Relaxed structures from a DFT study of Rh on Sc's site in Sc2O3 (Ia-3)

They can include metastable forms and reference structures, such as a clean host or a free molecule. Learned potentials proposed many of the starting structures, and made any amorphous part.

A periodic cell (O48RhSc31, charge -3, atomic moments summing to 0.9 μB), relaxed in r2SCAN with forces of up to 0.15 eV/Å left:
80
Lattice="0 0 -9.8336 0 9.8336 0 9.8336 0 0" pbc="T T T"
Sc 2.442 2.796 -9.825
Sc 7.372 7.02 -9.819
Sc 2.437 7.748 -9.74
Rh 0.953 0.1 -9.496
O 3.663 1.372 -8.952
O 6.313 3.612 -8.923
O 1.375 6.144 -8.915
O 8.223 8.391 -8.693
O 6.224 0.924 -8.46
O 8.811 1.495 -8.486
O 0.948 3.527 -8.544
O 8.509 5.738 -8.477
O 5.829 6.28 -8.541
O 4.063 8.476 -8.546
O 3.636 4 -8.433
O 1.388 8.532 -7.986
Sc 4.96 2.451 -7.756
Sc 9.722 7.322 -7.694
Sc 2.791 0.052 -7.484
Sc 7.761 0.009 -7.42
Sc 2.093 4.917 -7.388
Sc 7.008 4.885 -7.396
Sc 9.828 2.436 -7.046
Sc 4.94 7.41 -7.022
O 1.296 0.958 -6.307
O 8.535 3.983 -6.296
O 3.629 5.863 -6.326
O 6.218 8.918 -6.296
O 3.987 1.411 -6.229
O 5.858 3.526 -6.201
O 0.908 6.257 -6.197
O 8.89 8.428 -6.145
O 1.403 3.63 -5.851
O 6.317 6.208 -5.859
O 8.458 1.297 -5.81
O 3.556 8.54 -5.849
Sc 2.443 7.037 -4.965
Sc 4.907 0.003 -4.941
Sc 2.453 2.094 -4.927
Sc 7.385 2.809 -4.911
Sc 0.003 4.907 -4.914
Sc 4.911 4.924 -4.925
Sc 7.378 7.738 -4.906
Sc 0.014 9.83 -4.926
O 6.289 1.301 -4.001
O 3.52 3.64 -3.989
O 8.433 6.2 -3.98
O 1.393 8.537 -4.016
O 0.926 1.393 -3.687
O 8.889 3.541 -3.637
O 3.974 6.322 -3.646
O 5.849 8.442 -3.647
O 3.625 0.937 -3.546
O 6.199 3.987 -3.528
O 1.295 5.86 -3.541
O 8.553 8.882 -3.515
Sc 4.899 2.451 -2.818
Sc 0.018 7.39 -2.79
Sc 7.047 0.027 -2.466
Sc 7.728 4.924 -2.454
Sc 2.807 4.942 -2.445
Sc 2.11 9.797 -2.421
Sc 9.83 2.441 -2.135
Sc 4.921 7.388 -2.115
O 8.463 1.095 -1.572
O 1.291 4.048 -1.396
O 6.193 5.841 -1.408
O 3.696 8.896 -1.432
O 5.819 1.388 -1.314
O 3.983 3.549 -1.308
O 8.884 6.322 -1.295
O 1.073 8.324 -1.34
O 1.532 1.451 -1.177
O 8.442 3.66 -0.951
O 6.344 8.537 -0.974
O 3.538 6.218 -0.934
Sc 4.946 0.001 -0.028
Sc 7.45 2.068 -0.038
Sc 0.002 4.913 -0.015
Sc 4.911 4.91 -0.007

A periodic cell (O96RhSc63), relaxed in r2SCAN:
160
Lattice="-9.8336 -9.8336 0 -9.8336 0 -9.8336 0 -9.8336 -9.8336" pbc="T T T"
Rh -9.833 -9.833 -19.664
O -11.204 -11.111 -18.743
O -13.809 -13.35 -18.381
O -16.042 -15.69 -18.272
Sc -12.641 -14.745 -17.211
Sc -11.924 -9.84 -17.217
Sc -14.754 -12.29 -16.856
Sc -9.823 -7.382 -16.863
O -16.042 -13.81 -16.141
O -13.459 -10.773 -16.147
O -8.541 -8.894 -16.139
O -15.688 -18.27 -16.039
O -13.811 -16.142 -16.041
O -10.77 -11.229 -16.044
O -18.271 -16.041 -15.688
O -13.359 -13.461 -15.691
O -11.223 -8.544 -15.699
Sc -12.291 -16.857 -14.752
Sc -14.75 -14.751 -14.75
Sc -12.293 -11.942 -14.754
Sc -9.832 -9.832 -14.752
Sc -17.211 -12.641 -14.745
Sc -7.373 -7.727 -14.745
O -13.349 -18.382 -13.808
O -16.141 -16.041 -13.809
O -11.228 -13.462 -13.811
O -8.443 -11.124 -13.81
O -13.354 -8.547 -13.814
O -10.773 -16.146 -13.458
O -15.691 -13.359 -13.46
O -13.813 -11.229 -13.463
O -8.895 -8.442 -13.459
O -10.771 -6.311 -13.462
O -13.46 -15.691 -13.358
O -8.546 -13.815 -13.354
O -11.121 -10.773 -13.362
O -6.204 -8.896 -13.355
O -18.381 -13.809 -13.349
Sc -14.744 -17.212 -12.64
Sc -9.835 -12.294 -12.642
Sc -16.856 -14.752 -12.29
Sc -11.941 -14.753 -12.29
Sc -12.643 -9.836 -12.294
Sc -7.727 -9.835 -12.291
Sc -2.804 -9.846 -12.284
Sc -11.939 -4.92 -12.291
Sc -9.842 -17.217 -11.924
Sc -14.753 -12.292 -11.941
Sc -4.921 -12.293 -11.939
Sc -9.833 -7.375 -11.939
O -11.111 -18.745 -11.203
O -8.545 -15.7 -11.224
O -13.463 -13.812 -11.227
O -16.044 -10.77 -11.229
O -6.207 -10.772 -11.225
O -11.122 -8.897 -11.228
O -8.543 -5.856 -11.224
O -10.771 -13.361 -11.12
O -18.744 -11.204 -11.111
O -8.897 -11.228 -11.121
O -13.81 -8.444 -11.123
O -3.965 -8.444 -11.121
O -5.852 -6.312 -11.12
O -10.77 -3.526 -11.125
O -11.229 -16.044 -10.769
O -16.147 -13.458 -10.772
O -6.311 -13.462 -10.77
O -13.362 -11.122 -10.772
O -3.526 -11.128 -10.77
O -8.439 -8.545 -10.77
O -11.225 -6.207 -10.771
Sc -7.384 -16.864 -9.824
Sc -9.832 -14.753 -9.831
Sc -12.294 -12.643 -9.833
Sc -17.217 -11.923 -9.84
Sc -7.376 -11.939 -9.831
Sc -14.753 -9.832 -9.832
Sc -9.833 -9.834 -9.833
Sc -4.915 -9.835 -9.835
Sc -12.291 -7.728 -9.834
Sc -2.449 -7.743 -9.825
Sc -7.373 -7.024 -9.832
Sc -9.835 -4.915 -9.834
Sc -4.917 -4.917 -9.833
Sc -12.284 -2.805 -9.843
O -8.441 -13.46 -8.895
O -11.228 -11.121 -8.895
O -16.141 -8.54 -8.895
O -6.305 -8.545 -8.894
O -13.356 -6.204 -8.895
O -3.52 -6.209 -8.894
O -8.437 -3.622 -8.898
O -0.923 -8.462 -8.555
O -8.895 -16.142 -8.54
O -13.815 -13.355 -8.545
O -15.701 -11.223 -8.544
O -5.857 -11.223 -8.543
O -10.77 -8.439 -8.544
O -8.895 -6.307 -8.545
O -8.555 -0.923 -8.462
O -11.123 -13.811 -8.442
O -8.545 -10.77 -8.438
O -13.46 -8.895 -8.441
O -3.623 -8.898 -8.438
O -6.204 -5.855 -8.439
O -11.122 -3.967 -8.442
Sc -9.834 -12.292 -7.726
Sc -14.746 -7.374 -7.727
Sc -4.913 -7.375 -7.725
Sc -9.825 -2.45 -7.741
Sc -7.728 -14.746 -7.374
Sc -16.864 -9.82 -7.381
Sc -11.94 -9.831 -7.375
Sc -7.024 -9.831 -7.371
Sc -7.727 -4.914 -7.375
Sc -2.811 -4.915 -7.376
Sc -9.832 -7.373 -7.023
Sc -4.923 -2.455 -7.025
O -13.463 -10.771 -6.311
O -8.546 -8.894 -6.303
O -11.121 -5.852 -6.311
O -1.286 -5.858 -6.316
O -6.207 -3.976 -6.308
O -8.896 -13.356 -6.203
O -10.772 -11.225 -6.207
O -5.854 -8.438 -6.202
O -3.976 -6.309 -6.206
O -8.894 -3.52 -6.207
O -6.312 -11.12 -5.851
O -11.224 -8.543 -5.855
O -8.439 -6.205 -5.854
O -3.526 -3.626 -5.857
O -6.317 -1.285 -5.858
Sc -12.294 -11.94 -4.921
Sc -9.835 -9.835 -4.914
Sc -4.916 -9.834 -4.916
Sc -7.375 -7.726 -4.911
Sc -2.455 -7.026 -4.921
Sc -9.833 -4.917 -4.916
Sc -4.916 -4.916 -4.916
Sc 0 -4.917 -4.916
Sc -7.376 -2.81 -4.914
Sc -4.916 0 -4.916
O -8.443 -11.123 -3.966
O -6.308 -6.207 -3.974
O -1.396 -3.626 -3.977
O -8.898 -8.439 -3.622
O -5.856 -3.525 -3.625
O -3.979 -1.397 -3.627
O -11.127 -10.773 -3.526
O -6.207 -8.894 -3.519
O -3.625 -5.857 -3.525
Sc -9.845 -12.285 -2.803
Sc -4.913 -7.377 -2.809
Sc -7.026 -4.921 -2.455
Sc -7.742 -9.826 -2.45
O -3.626 -3.978 -1.395
O -5.858 -6.317 -1.285
O -8.464 -8.557 -0.923
Sc -4.917 -4.917 0.001

A periodic cell (O96RhSc63, charge +2, atomic moments summing to 2 μB), relaxed in r2SCAN:
160
Lattice="-9.8336 -9.8336 0 -9.8336 0 -9.8336 0 -9.8336 -9.8336" pbc="T T T"
O -11.147 -11.061 -18.837
O -13.807 -13.347 -18.387
O -16.045 -15.688 -18.271
Sc -12.644 -14.744 -17.207
Sc -11.945 -9.842 -17.179
Sc -14.761 -12.296 -16.859
Sc -9.793 -7.36 -16.841
O -13.457 -10.771 -16.152
O -16.044 -13.81 -16.141
O -10.777 -11.229 -16.078
O -8.54 -8.905 -16.144
O -15.687 -18.271 -16.045
O -13.81 -16.142 -16.043
O -18.271 -16.045 -15.687
O -13.363 -13.461 -15.693
O -11.228 -8.544 -15.738
Sc -12.297 -16.86 -14.76
Sc -14.751 -14.752 -14.751
Sc -17.208 -12.644 -14.743
Sc -12.297 -11.95 -14.749
Sc -9.83 -9.84 -14.744
Sc -7.367 -7.728 -14.733
O -13.347 -18.388 -13.806
O -16.142 -16.044 -13.81
O -11.231 -13.467 -13.813
O -8.446 -11.125 -13.814
O -13.353 -8.547 -13.819
O -10.771 -16.153 -13.457
O -15.693 -13.363 -13.46
O -13.814 -11.232 -13.467
O -8.899 -8.446 -13.468
O -10.77 -6.313 -13.466
O -13.46 -15.694 -13.363
O -8.547 -13.82 -13.352
O -11.123 -10.775 -13.373
O -6.201 -8.896 -13.354
O -18.388 -13.807 -13.346
Sc -14.743 -17.208 -12.643
Sc -9.834 -12.296 -12.64
Sc -16.859 -14.76 -12.297
Sc -11.95 -14.748 -12.297
Sc -2.826 -9.874 -12.307
Sc -12.64 -9.834 -12.295
Sc -7.727 -9.836 -12.287
Sc -11.939 -4.933 -12.299
Sc -9.843 -17.18 -11.945
Sc -14.747 -12.298 -11.95
Sc -4.933 -12.3 -11.938
Sc -9.831 -7.38 -11.94
O -8.544 -15.741 -11.228
O -13.467 -13.814 -11.231
O -16.076 -10.778 -11.23
O -6.199 -10.768 -11.221
O -11.122 -8.895 -11.23
O -8.542 -5.853 -11.221
O -11.062 -18.836 -11.145
O -10.774 -13.373 -11.122
O -8.895 -11.23 -11.122
O -18.834 -11.148 -11.064
O -13.814 -8.446 -11.124
O -3.927 -8.439 -11.122
O -5.847 -6.315 -11.12
O -10.763 -3.524 -11.126
O -11.229 -16.078 -10.777
O -16.152 -13.457 -10.771
O -6.313 -13.466 -10.77
O -13.372 -11.123 -10.774
O -3.523 -11.127 -10.762
O -8.437 -8.545 -10.772
O -11.221 -6.2 -10.768
Sc -12.307 -2.827 -9.873
Sc -7.36 -16.84 -9.793
Sc -9.84 -14.744 -9.829
Sc -12.295 -12.641 -9.833
Sc -17.18 -11.945 -9.844
Sc -7.38 -11.94 -9.831
Sc -14.744 -9.83 -9.84
Sc -9.834 -9.834 -9.833
Sc -4.923 -9.837 -9.826
Sc -12.287 -7.727 -9.836
Sc -2.487 -7.722 -9.823
Sc -7.372 -7.027 -9.834
Sc -9.827 -4.923 -9.837
Sc -4.917 -4.917 -9.833
O -8.446 -13.468 -8.899
O -11.23 -11.122 -8.894
O -16.144 -8.54 -8.904
O -6.295 -8.544 -8.892
O -13.354 -6.201 -8.896
O -3.515 -6.21 -8.896
O -8.438 -3.59 -8.889
O -0.833 -8.519 -8.603
O -8.904 -16.144 -8.54
O -13.82 -13.353 -8.547
O -15.74 -11.229 -8.544
O -5.853 -11.221 -8.543
O -10.772 -8.437 -8.544
O -8.893 -6.295 -8.544
O -8.605 -0.832 -8.521
O -11.125 -13.814 -8.446
O -8.545 -10.773 -8.437
O -13.468 -8.9 -8.445
O -3.591 -8.89 -8.437
O -6.2 -5.853 -8.436
O -11.123 -3.927 -8.438
Sc -9.836 -12.288 -7.727
Sc -14.734 -7.368 -7.728
Sc -4.92 -7.37 -7.717
Sc -9.824 -2.487 -7.722
Sc -7.728 -14.734 -7.367
Sc -16.84 -9.793 -7.36
Sc -11.94 -9.831 -7.379
Sc -7.027 -9.833 -7.371
Sc -7.717 -4.919 -7.37
Sc -2.808 -4.907 -7.37
Sc -9.833 -7.372 -7.026
Sc -4.924 -2.46 -7.023
O -13.466 -10.771 -6.313
O -8.544 -8.893 -6.294
O -1.279 -5.861 -6.32
O -11.12 -5.848 -6.315
O -6.207 -3.973 -6.303
O -8.897 -13.354 -6.2
O -10.768 -11.221 -6.199
O -5.853 -8.436 -6.199
O -3.974 -6.305 -6.206
O -8.896 -3.515 -6.21
O -11.221 -8.543 -5.852
O -8.436 -6.2 -5.853
O -3.525 -3.624 -5.857
O -6.32 -1.28 -5.861
O -6.314 -11.12 -5.848
Sc -12.3 -11.939 -4.933
Sc -9.837 -9.827 -4.923
Sc -4.917 -9.834 -4.916
Sc -7.37 -7.717 -4.918
Sc -2.459 -7.024 -4.923
Sc -9.834 -4.917 -4.916
Sc -4.916 -4.916 -4.915
Sc 0 -4.917 -4.916
Sc -7.37 -2.808 -4.906
Sc -4.917 0 -4.917
O -6.304 -6.207 -3.973
O -1.396 -3.622 -3.979
O -8.439 -11.123 -3.928
O -8.89 -8.438 -3.589
O -5.857 -3.525 -3.623
O -3.98 -1.396 -3.622
O -11.127 -10.763 -3.523
O -6.21 -8.896 -3.514
O -3.623 -5.858 -3.525
Sc -9.874 -12.307 -2.826
Sc -4.906 -7.371 -2.807
Sc -7.722 -9.826 -2.487
Sc -7.023 -4.924 -2.459
O -3.622 -3.98 -1.396
O -5.86 -6.32 -1.279
O -8.52 -8.607 -0.83
Sc -4.917 -4.917 0
Rh 0 0 0

A periodic cell (O96RhSc63, charge -2, atomic moments summing to 2 μB), relaxed in r2SCAN:
160
Lattice="-9.8336 -9.8336 0 -9.8336 0 -9.8336 0 -9.8336 -9.8336" pbc="T T T"
O -11.387 -11.211 -18.572
O -13.824 -13.368 -18.375
O -16.024 -15.678 -18.262
Sc -12.643 -14.752 -17.212
Sc -11.934 -9.805 -17.23
Sc -14.731 -12.281 -16.857
Sc -9.841 -7.382 -16.866
O -16.029 -13.807 -16.139
O -13.458 -10.759 -16.128
O -8.537 -8.882 -16.134
O -15.678 -18.261 -16.024
O -13.807 -16.139 -16.029
O -10.755 -11.218 -15.996
O -18.261 -16.025 -15.68
O -13.346 -13.454 -15.686
O -11.208 -8.537 -15.632
Sc -17.212 -12.643 -14.752
Sc -12.281 -11.924 -14.751
Sc -9.827 -9.827 -14.754
Sc -7.373 -7.719 -14.753
Sc -12.281 -16.856 -14.731
Sc -14.743 -14.743 -14.743
O -13.367 -18.375 -13.823
O -16.139 -16.029 -13.808
O -11.223 -13.454 -13.809
O -8.431 -11.123 -13.805
O -13.363 -8.543 -13.809
O -10.758 -16.128 -13.459
O -15.685 -13.346 -13.455
O -13.809 -11.224 -13.454
O -8.886 -8.433 -13.454
O -10.773 -6.311 -13.459
O -18.375 -13.824 -13.368
O -8.543 -13.809 -13.363
O -6.209 -8.894 -13.357
O -13.454 -15.686 -13.347
O -11.116 -10.766 -13.338
Sc -14.751 -17.212 -12.644
Sc -9.831 -12.29 -12.645
Sc -16.855 -14.731 -12.282
Sc -11.924 -14.75 -12.281
Sc -12.644 -9.832 -12.291
Sc -7.724 -9.833 -12.294
Sc -2.801 -9.826 -12.286
Sc -11.948 -4.914 -12.294
Sc -9.804 -17.23 -11.935
Sc -14.75 -12.281 -11.925
Sc -4.914 -12.293 -11.948
Sc -9.834 -7.374 -11.943
O -11.211 -18.572 -11.387
O -8.537 -15.632 -11.208
O -13.454 -13.809 -11.224
O -18.572 -11.386 -11.211
O -15.996 -10.755 -11.219
O -6.214 -10.781 -11.235
O -11.12 -8.896 -11.225
O -8.543 -5.862 -11.236
O -10.766 -13.337 -11.117
O -8.896 -11.225 -11.121
O -4.035 -8.459 -11.13
O -13.804 -8.431 -11.123
O -5.858 -6.304 -11.125
O -10.784 -3.533 -11.13
O -11.218 -15.996 -10.756
O -16.128 -13.458 -10.759
O -6.311 -13.458 -10.773
O -13.337 -11.117 -10.767
O -3.533 -11.13 -10.785
O -8.441 -8.547 -10.771
O -11.234 -6.214 -10.782
Sc -2.437 -7.733 -9.863
Sc -7.381 -16.865 -9.842
Sc -9.827 -14.754 -9.828
Sc -12.29 -12.644 -9.831
Sc -17.23 -11.934 -9.805
Sc -7.374 -11.942 -9.835
Sc -14.754 -9.827 -9.828
Sc -9.833 -9.833 -9.834
Sc -4.913 -9.84 -9.84
Sc -12.293 -7.725 -9.833
Sc -7.377 -7.022 -9.837
Sc -9.84 -4.913 -9.84
Sc -4.917 -4.917 -9.834
Sc -12.285 -2.802 -9.826
O -8.433 -13.453 -8.886
O -11.225 -11.12 -8.896
O -6.329 -8.55 -8.901
O -16.134 -8.537 -8.883
O -13.356 -6.209 -8.894
O -3.539 -6.209 -8.909
O -8.449 -3.671 -8.912
O -8.901 -6.33 -8.551
O -8.883 -16.134 -8.538
O -13.809 -13.363 -8.543
O -15.632 -11.208 -8.538
O -5.862 -11.236 -8.544
O -10.771 -8.442 -8.547
O -1.094 -8.282 -8.458
O -11.13 -4.036 -8.46
O -11.123 -13.805 -8.431
O -8.547 -10.771 -8.443
O -13.453 -8.886 -8.433
O -3.671 -8.912 -8.449
O -6.213 -5.858 -8.444
O -8.457 -1.095 -8.282
Sc -9.832 -12.293 -7.725
Sc -14.753 -7.374 -7.72
Sc -4.917 -7.386 -7.743
Sc -9.863 -2.437 -7.733
Sc -7.719 -14.753 -7.374
Sc -16.866 -9.841 -7.382
Sc -11.942 -9.834 -7.374
Sc -7.023 -9.835 -7.377
Sc -7.743 -4.917 -7.386
Sc -2.811 -4.936 -7.386
Sc -9.835 -7.377 -7.023
Sc -4.916 -2.455 -7.024
O -13.458 -10.773 -6.311
O -8.55 -8.901 -6.33
O -11.124 -5.858 -6.305
O -1.292 -5.843 -6.3
O -6.213 -3.981 -6.321
O -8.894 -13.356 -6.209
O -10.781 -11.234 -6.215
O -5.858 -8.443 -6.213
O -3.982 -6.321 -6.213
O -8.909 -3.539 -6.209
O -6.304 -11.124 -5.859
O -11.236 -8.544 -5.862
O -8.444 -6.213 -5.859
O -3.528 -3.638 -5.86
O -6.299 -1.292 -5.845
Sc -12.294 -11.948 -4.915
Sc -9.84 -9.84 -4.913
Sc -4.917 -9.834 -4.917
Sc -7.385 -7.742 -4.917
Sc -2.455 -7.024 -4.916
Sc -9.833 -4.917 -4.917
Sc -4.924 -4.924 -4.925
Sc 0 -4.917 -4.917
Sc -7.386 -2.811 -4.936
Sc -4.917 0 -4.917
O -8.459 -11.13 -4.036
O -6.321 -6.212 -3.982
O -1.405 -3.642 -3.989
O -8.911 -8.449 -3.671
O -5.859 -3.528 -3.639
O -3.989 -1.406 -3.644
O -11.13 -10.785 -3.534
O -6.208 -8.908 -3.539
O -3.638 -5.86 -3.529
Sc -9.825 -12.285 -2.802
Sc -4.935 -7.386 -2.811
Sc -7.023 -4.916 -2.456
Sc -7.733 -9.862 -2.437
O -3.643 -3.989 -1.406
O -5.843 -6.299 -1.293
O -8.281 -8.457 -1.094
Sc -4.917 -4.917 0
Rh -0.002 -0.003 -0.002

A periodic cell (O96RhSc63, charge -1, atomic moments summing to 1 μB), relaxed in r2SCAN:
160
Lattice="-9.8336 -9.8336 0 -9.8336 0 -9.8336 0 -9.8336 -9.8336" pbc="T T T"
O -11.252 -11.097 -18.699
O -13.81 -13.35 -18.385
O -16.035 -15.692 -18.274
Sc -12.641 -14.739 -17.215
Sc -11.932 -9.789 -17.218
Sc -14.739 -12.281 -16.862
Sc -9.846 -7.369 -16.849
O -16.03 -13.808 -16.152
O -13.454 -10.761 -16.143
O -8.542 -8.893 -16.142
O -15.684 -18.269 -16.039
O -13.806 -16.138 -16.041
O -10.762 -11.212 -16.039
O -18.263 -16.028 -15.681
O -13.349 -13.454 -15.691
O -11.215 -8.539 -15.63
Sc -14.746 -14.746 -14.755
Sc -17.208 -12.649 -14.761
Sc -12.28 -11.928 -14.76
Sc -7.37 -7.722 -14.754
Sc -12.288 -16.857 -14.748
Sc -9.829 -9.83 -14.75
O -13.351 -18.382 -13.812
O -16.136 -16.035 -13.813
O -11.225 -13.459 -13.815
O -8.434 -11.123 -13.804
O -13.365 -8.542 -13.808
O -10.765 -16.152 -13.461
O -15.682 -13.351 -13.465
O -13.803 -11.226 -13.464
O -8.887 -8.434 -13.458
O -10.772 -6.308 -13.453
O -13.456 -15.686 -13.359
O -18.373 -13.826 -13.375
O -8.545 -13.818 -13.355
O -6.204 -8.895 -13.358
O -11.116 -10.772 -13.35
Sc -14.745 -17.211 -12.647
Sc -9.832 -12.294 -12.644
Sc -11.929 -14.757 -12.292
Sc -16.852 -14.74 -12.294
Sc -12.64 -9.83 -12.294
Sc -7.727 -9.831 -12.292
Sc -2.799 -9.839 -12.275
Sc -11.947 -4.912 -12.29
Sc -9.837 -17.246 -11.919
Sc -14.736 -12.29 -11.941
Sc -4.921 -12.295 -11.942
Sc -9.83 -7.367 -11.939
O -11.142 -18.708 -11.216
O -8.545 -15.702 -11.222
O -13.45 -13.817 -11.227
O -18.561 -11.403 -11.234
O -15.991 -10.758 -11.23
O -6.215 -10.778 -11.231
O -11.117 -8.89 -11.229
O -8.544 -5.846 -11.229
O -10.762 -13.358 -11.122
O -8.9 -11.224 -11.121
O -3.999 -8.451 -11.131
O -13.803 -8.436 -11.119
O -5.855 -6.311 -11.125
O -10.783 -3.523 -11.128
O -11.232 -16.033 -10.773
O -16.121 -13.465 -10.775
O -6.316 -13.466 -10.771
O -13.333 -11.124 -10.773
O -3.537 -11.123 -10.773
O -8.44 -8.541 -10.77
O -11.225 -6.202 -10.769
Sc -7.389 -16.884 -9.831
Sc -9.834 -14.766 -9.834
Sc -12.287 -12.653 -9.834
Sc -17.201 -11.945 -9.846
Sc -7.382 -11.944 -9.835
Sc -14.74 -9.837 -9.832
Sc -9.834 -9.833 -9.834
Sc -4.927 -9.829 -9.836
Sc -12.286 -7.723 -9.834
Sc -2.466 -7.722 -9.822
Sc -7.38 -7.013 -9.834
Sc -9.834 -4.901 -9.835
Sc -4.917 -4.917 -9.834
Sc -12.279 -2.783 -9.837
O -8.443 -13.465 -8.899
O -11.227 -11.125 -8.898
O -16.131 -8.544 -8.895
O -6.334 -8.543 -8.895
O -13.352 -6.201 -8.897
O -3.547 -6.202 -8.893
O -8.436 -3.634 -8.895
O -8.884 -16.144 -8.541
O -13.812 -13.356 -8.543
O -15.669 -11.216 -8.537
O -5.865 -11.231 -8.549
O -10.767 -8.442 -8.547
O -8.906 -6.309 -8.546
O -8.525 -0.959 -8.452
O -11.124 -13.82 -8.44
O -8.55 -10.776 -8.439
O -13.453 -8.888 -8.437
O -3.676 -8.909 -8.438
O -1.106 -8.264 -8.435
O -6.217 -5.849 -8.441
O -11.123 -3.965 -8.446
Sc -9.838 -12.299 -7.729
Sc -14.747 -7.372 -7.726
Sc -4.932 -7.377 -7.728
Sc -9.831 -2.421 -7.749
Sc -7.721 -14.755 -7.378
Sc -16.869 -9.828 -7.393
Sc -11.941 -9.836 -7.376
Sc -7.028 -9.836 -7.374
Sc -7.739 -4.91 -7.376
Sc -2.816 -4.927 -7.374
Sc -9.836 -7.373 -7.024
Sc -4.923 -2.456 -7.021
O -13.463 -10.772 -6.31
O -8.552 -8.895 -6.318
O -11.123 -5.849 -6.313
O -1.295 -5.841 -6.294
O -6.211 -3.981 -6.309
O -8.895 -13.359 -6.215
O -10.78 -11.233 -6.21
O -5.865 -8.441 -6.204
O -3.986 -6.316 -6.203
O -8.902 -3.515 -6.207
O -6.302 -11.125 -5.86
O -11.233 -8.544 -5.864
O -8.443 -6.207 -5.854
O -3.532 -3.632 -5.856
O -6.316 -1.285 -5.856
Sc -12.297 -11.945 -4.914
Sc -9.839 -9.837 -4.918
Sc -4.917 -9.833 -4.917
Sc -7.387 -7.739 -4.908
Sc -2.459 -7.018 -4.907
Sc -9.834 -4.917 -4.917
Sc -4.922 -4.921 -4.913
Sc 0 -4.917 -4.917
Sc -7.379 -2.809 -4.92
Sc -4.917 0 -4.917
O -8.453 -11.128 -4.038
O -6.319 -6.213 -3.977
O -1.404 -3.639 -3.987
O -8.906 -8.455 -3.629
O -5.861 -3.529 -3.627
O -3.983 -1.398 -3.629
O -11.126 -10.774 -3.526
O -6.214 -8.905 -3.526
O -3.637 -5.859 -3.516
Sc -9.822 -12.298 -2.819
Sc -4.929 -7.386 -2.806
Sc -7.735 -9.878 -2.45
Sc -7.027 -4.928 -2.453
O -3.633 -3.975 -1.394
O -5.858 -6.317 -1.283
O -8.416 -8.57 -0.97
Sc -4.917 -4.917 0
Rh 0 0 -0.001
